{"compound": "Mo3WO12", "space_group": "#8", "system": "ε_biax = +2.4% in the (001) plane", "method": "vdW-DF", "atomic volume [Å³ per atom]": 14.9}
{"compound": "In3NAsSb", "space_group": "#156", "system": "-1% uniaxial strain parallel to [1-100]", "method": "DFT (PBEsol)", "atomic volume [Å³ per atom]": 25.3}
{"compound": "Ga3AlPAs3", "space_group": "#25", "system": "ε_biax = +3% in the (001) plane", "method": "DFT (PBEsol)", "atomic volume [Å³ per atom]": 22.7}
{"compound": "K2ZnSiS4", "space_group": "I-4", "method": "PET-OMAD-S (machine-learned potential)", "atomic volume [Å³ per atom]": 23.9}
{"compound": "As2O3", "space_group": "#160", "method": "rev-vdW-DF2", "remark": "doubtful: it relaxed to a cell whose proportions differ from the given one's by over 8%", "atomic volume [Å³ per atom]": 17.8, "experiment": "As2O3 (P21/c): volume 15.41 Å³/atom (diffraction)"}
{"compound": "CaInAlS4", "space_group": "#63", "method": "DFT (r2SCAN)", "atomic volume [Å³ per atom]": 24.2}
{"compound": "MgGa5", "space_group": "R32", "method": "HISS", "atomic volume [Å³ per atom]": 18.4}
{"compound": "TiSSe", "space_group": "Pnma", "method": "DFT (LDA)", "atomic volume [Å³ per atom]": 19.0}